## B1 Bi1 Mn1 O4 (Pnma, #62)
r2SCAN+U results
shear elastic modulus: 24.6 GPa
E: 65.6 GPa

## Co4 F10 Na1 (C2/c, #15)
r2SCAN+U results
calculated density: 4.19 g cm⁻³
E_compound − E_competing phases: 39 meV/atom

## La2 Pb1 Se4 (I-42d, #122)
r2SCAN+rVV10 results
shear elastic modulus: 29 GPa
E: 76 GPa

## GeS2 (germanium disulfide) (P4_2/nmc, #137)
r2SCAN+D4 results
volume: 22.4 Å^3/atom
experiment: GeS2 (I-42d): volume = 22.88 Å³/atom (diffraction)

## Cu2 Ga1 Mn1 (Fm-3m, #225)
r2SCAN results
bulk modulus B: 129 GPa

## Co2 Fe1 Pt1 (P4/mmm, #123)
r2SCAN results
calculated density: 12.30 g cm⁻³
E_compound − E_competing phases: 49 meV/atom
E_coh per atom: 5.11 eV per atom
electronic DOS g(EF): 0.72 per eV per atom

## Ba2NiWO6 (barium nickel tungstate) (R-3m, #166)
r2SCAN results
theoretical bandgap energy: 2.46 eV
experiment: Ba2NiWO6 (Fm-3m): band gap = 3.2 eV (powder, UV-visible diffuse reflectance)

## Ba2 Cu1 O6 Os1 (I4/mmm, #139)
r2SCAN results
calculated density: 7.77 g cm⁻³
E_compound − E_competing phases: 10 meV/atom
E_coh per atom: 5.26 eV per atom
electronic DOS g(EF): 0.61 per eV per atom

## WB (tungsten monoboride) (P2_13, #198)
PBE results
volume: 11.4 Å^3/atom
experiment: WB (I41/amd): volume = 10.27 Å³/atom (diffraction)

## Fe1 Na2 S4 Sc1 (P2/m, #10)
r2SCAN results
maximum on-site magnetic moment: 3.85 μB
spontaneous magnetization: 0.00 T
E(lowest non-FM order) − E(FM): -52 meV per magnetic atom

## PbCN2 (lead cyanamide) (R3, #146)
r2SCAN+rVV10 results
relative mass taken up as O2 in the first step: 12.9 %

## K1 Ni5 Sb2 (R-3m, #166)
r2SCAN+rVV10 results
formation energy from the elements: -0.16 eV per atom

## Ba3 Mo1 O6 (I4/m, #87)
r2SCAN results
theoretical bandgap energy: 2.45 eV

## F6 Hg1 Ir1 (R-3, #148)
r2SCAN results
formation energy from the elements: -1.65 eV per atom

## K1 P2 Sn2 (P6_3/mmc, #194)
r2SCAN results
bulk modulus B: 42 GPa

## Fe1 Sc1 Si1 (Pnma, #62), ISPIN = 1
r2SCAN results
bulk modulus B: 148 GPa

## CsCoO2 (Cmcm)
r2SCAN results
net magnetization: 0.00 μB/atom

## Er2 In1 Ni2 (P4/mbm, #127)
r2SCAN results
relative mass taken up as O2 in the first step: 4.2 %

## Br5 Li4 Rb1 (P2_1, #4)
r2SCAN+rVV10 results
formation energy from the elements: -1.75 eV per atom

## HgIBr (mercury(II) bromide iodide) (Pna2_1, #33)
r2SCAN+rVV10 results
net magnetization: 0.00 μB/atom

## MnNbCl6 (R3)
r2SCAN+U+rVV10 results
theoretical bandgap energy: 0.41 eV

## Ba2MnTiO6 (Fm-3m)
r2SCAN results
calculated density: 6.41 g cm⁻³
E_compound − E_competing phases: 56 meV/atom
E_coh per atom: 5.86 eV per atom

## Cu1 Rb1 Se3 Zr1 (Cmcm, #63)
PBE results
volume: 26.2 Å^3/atom

## Ba1 La1 Mo1 O6 Ti1 (Pc, #7)
r2SCAN results
calculated density: 6.63 g cm⁻³
E_compound − E_competing phases: 52 meV/atom
E_coh per atom: 6.44 eV per atom